Simulation summary

PBEsol+DMFT at 600 K with a fixed double counting, paramagnetic gives cubic V2WMo (F-43m, cubic) a paramagnet's gap by DMFT of 0.0 eV, a mass enhancement by DMFT of 1.19, an electronic heat capacity coefficient γ by DMFT, per formula unit of 10.6 mJ/(mol K²), a largest instantaneous local moment along one axis by DMFT of 1.86 μB and a paramagnet's largest lasting local moment along one axis by DMFT of 0.20 μB.

r2SCAN+D4 predicts that Cu2WS7 (Cm) has a net moment of 0.0 μB/atom.

r2SCAN+rVV10 gives monoclinic Bi2S3 (P21/m, monoclinic) a volume of 27 Å³/atom. Experiment gives Bi2S3 (Pnma) a volume of 24.91 Å³/atom (diffraction).

r2SCAN+U gives Mg12Ni3O16 (I4/mmm) a density of 4.11 g/cm³ and an energy above competing phases of 19 meV/atom.

r²SCAN gives ZrTi3TaN5 (R3m) a volume of 10 Å³/atom.

r²SCAN gives the (100) surface of PtTcO4 (I41md) a work function of 6.0 eV.

r2SCAN+U gives MnFeO3 (P-1) a shear modulus of 85 GPa and a Young's modulus of 222 GPa.

r2SCAN+rVV10 gives monoclinic LuAg3Br6 (P2/m, monoclinic) a theoretical band gap of 1.5 eV.

r²SCAN predicts that monoclinic Ga2Si (P2/c, monoclinic) has a volume of 20 Å³/atom.

r2SCAN+rVV10 predicts that triclinic Bi2PN (P1, triclinic) has an energy of formation of -0.1 eV/atom.

r²SCAN predicts that ZrSi2N4 (P31) has a theoretical band gap of 3.0 eV.

r²SCAN gives monoclinic Dy2MgS4 (C2/m, monoclinic) (remark: 4f moments left out) a net moment of 0.0 μB/atom.

r2SCAN+U+rVV10 predicts that triclinic Fe2O2(OH) (P1, triclinic) has a volume of 11 Å³/atom.

r²SCAN predicts that V2RuSi6 (Cccm) has a shear modulus of 160 GPa and a Young's modulus of 380 GPa.

PBEsol gives Co2FeGa (Fm-3m) an energy of formation of -0.2 eV/atom. When it is measured, the formation enthalpy is -0.267 eV per atom (give or take 0.027, at 298 K, by direct synthesis calorimetry).

r²SCAN predicts that famatinite-type InGa3N4 has a volume of 12 Å³/atom.

r2SCAN+U predicts that Zn2FeScO5 (P63/mmc) has an energy of formation of -2.2 eV/atom.

r2SCAN+U predicts that orthorhombic In2VO5 (Pna21, orthorhombic) (remark: the magnetic order is undecided) has a net moment of 0.1 μB/atom.

r²SCAN gives monoclinic Ga2B (P2/m, monoclinic) a net moment of 0.0 μB/atom.

r2SCAN+rVV10 predicts that HoCCl6 (P2/m) has a volume of 27 Å³/atom.

r²SCAN gives monoclinic MoMnAl2Ge2 (C2, monoclinic) a volume of 15 Å³/atom.

r2SCAN+rVV10 gives CrRuO5 (P21) a density of 5.28 g/cm³, an energy above competing phases of 73 meV/atom and a cohesive energy of 4.96 eV/atom.

revTPSS gives TcSi (P213) a density of 7.91 g/cm³ and a states at Fermi level of 0.71 per eV per atom. Measurements on it find a density of 7.848 g/cm³ (X-ray).

r²SCAN predicts that monoclinic Al2Si (P21/m, monoclinic) (no spin) has a theoretical band gap of 0.0 eV.